Calculated properties

Formula & Symmetry & Case & Method & Remark & Volume [Å³/atom] & measured \\
\hline
LiCuZnHfS4 & P222, No. 16 & - & PET-MAD-S 1.6 (machine-learned potential) & - & 20 & - \\
CsCr5Se8 & C2/m & - & PET-OMat-S (machine-learned potential) & - & 23 & - \\
Sc5SeS4 & Immm, No. 71 & -1% uniaxial strain along [100] & DFT-HSE06 & - & 18 & - \\
Ba3BiAs4 & Immm & +2.25% uniaxial strain along [001] & DFT-PBEsol & - & 33 & - \\
hexagonal close-packed nickel & - & +3% uniaxial strain along [0001] & r²SCAN-L & - & 11 & unstrained Ni (Fm-3m): volume 10.94 Å³/atom (293 K, diffraction) \\
CaInAsS & R3m, No. 160 & - & DFT-HSE06 & - & 30 & - \\
KAu2P & I-42d, No. 122 & +0.75% biaxial strain in the (001) plane & MACE-MPA-0 (machine-learned potential) & doubtful & 32 & - \\
Cs2PdIClBr2 & Pm, No. 6 & - & DFT-PBEsol & - & 41 & - \\